[PBEsol+DMFT at 600 K with a fixed double counting, paramagnetic] intermetallic MnPd2 (Pnma): DMFT gap in the paramagnetic phase = 0.0 eV, largest DMFT instantaneous on-site magnetic moment (z component) = 4.17 Bohr magnetons, local magnetic moment at long times in dynamical mean-field theory = 4.09 Bohr magnetons
[PBEsol+DMFT at 600 K with a fixed double counting, paramagnetic] Ca3CoMnO6 (calcium cobalt manganese oxide) (C2/c), double counting: fixed, bands: pbesol, kelvin: 600: DMFT gap in the paramagnetic phase = 1.73 eV, largest long-lived local moment along one axis in paramagnetic DMFT = 2.86 Bohr magnetons, largest DMFT instantaneous on-site magnetic moment (z component) = 3.10 Bohr magnetons; vs experimental value: Ca3CoMnO6 (R-3c): band gap 1.73 eV (film, UV-visible absorption)